DFT results

Crystal & Space group & Theory & Remark & Highest Γ-point phonon frequency [cm^-1] & measured \\
\hline
orthorhombic B₄MoTh & No. 65 & PET-MAD-S 1.6 (machine-learned potential) & without LO-TO splitting & 859 & - \\
tetragonal SiS2 & I-42d & LDA & without LO-TO splitting & 545 & SiS2 (bulk chain structure of edge-sharing tetrahedra, Ibam): highest zone-centre phonon 630 cm⁻¹ (Raman) \\